According to DFT-r2SCAN, Ag1 B3 Zr2 in P-3m1 has a magnetic moment of 0.00 μB/atom. At the DFT-r2SCAN level, YRhSb in Pnma shows a magnetic moment of 0.00 μB/atom. According to r2SCAN+rVV10, Fe1 Ta2 Te6 in C2/m has a volume of 27.0 Å³/atom. According to DFT-r2SCAN, Ca1 Fe2 Ge2 Si2 Y1 in Amm2 has a formation energy of -0.48 eV/atom. At the r2SCAN+rVV10 level, Bi1 Cd1 Ga1 Se1 in P63mc shows a magnetic moment of 0.00 μB/atom. At the DFT-r2SCAN level, iron monosulfide in Fmmm shows a magnetic moment of 0.00 μB/atom. According to r2SCAN+rVV10, La2(Te2O4)(SO4)2 in P-1 has a magnetic moment of 0.00 μB/atom. According to r2SCAN+rVV10, Bi1 Ge1 Nb1 Se6 in P-1 has a density of 5.89 g/cm³, an energy above competing phases of 18 meV/atom, a cohesive energy of 3.84 eV/atom and a states at Fermi level of 0.06 per eV per atom. According to DFT-r2SCAN, Cu2 O4 Zn3 in Pc has a magnetic moment of 0.00 μB/atom. At the DFT-HSE06 level, BaSrTc2O6 in I4/mmm shows a largest atomic moment of 1.60 μB, a magnetisation of 0.00 T and a lead of parallel spins over the best other order of -387 meV per magnetic atom. At the DFT-r2SCAN level, V2O5 in Cc shows a volume of 13.4 Å³/atom. When V2O5 (Pmmn) is measured, the volume is 12.65 Å³/atom (diffraction). According to r2SCAN+rVV10, Ag1 Ta2 Te6 Y1 in P-1 (treated as non-magnetic) has a formation energy of -0.63 eV/atom. At the r2SCAN, from the elastic constants level, lithium borocarbide in P63/mmc shows a longitudinal sound speed of a polycrystal of 12.61 km/s, a shear sound speed of a polycrystal of 8.03 km/s and a Debye temperature from the elastic constants of 1196 K. According to r2SCAN+U, rock-salt cobaltous oxide has a computed least direct gap of 3.13 eV. At the the RPA on formation and cohesion (on r2SCAN's orbitals) level, Al8 Co2 Fe1 in Immm shows a cohesive energy by the RPA of 3.79 eV per atom. At the DFT-HSE06 level, Ba1 F4 H1 Mn1 P1 Sr2 in R3m shows a computed band gap of 2.67 eV.